{"compound": "LaLuO3", "space_group": "R3c", "method": "an estimate of Ce³⁺'s light (PBEsol ΔSCF and a learned potential's force constants, scaled to measurement)", "estimated E_em (Ce³⁺, 5d→4f) [eV]": 3.02}
{"compound": "NaLu₂HF₆", "space_group": "P3", "method": "an estimate of Ce³⁺'s light (PBEsol ΔSCF and a learned potential's force constants, scaled to measurement)", "estimated E_em (Ce³⁺, 5d→4f) [eV]": 3.63}